compound & space group & measured & functional & volume per atom [A^3/atom] \\
\hline
ZrPbSi₃Ge₅ & Imm2, orthorhombic & - & DFT-PBEsol & 24 \\
4H-stannic selenide & P6₃mc, hexagonal & SnSe2 (P-3m1): volume 25.74 Å³/atom (diffraction) & PBE+D3(BJ) & 25 \\
AlCu & P4/mmm, tetragonal & AlCu (C2/m): volume 14.03 Å³/atom (diffraction) & PBE+D3(BJ) & 13 \\
NbMo₂ & P3̄m1, trigonal & - & DFT-PBEsol & 16 \\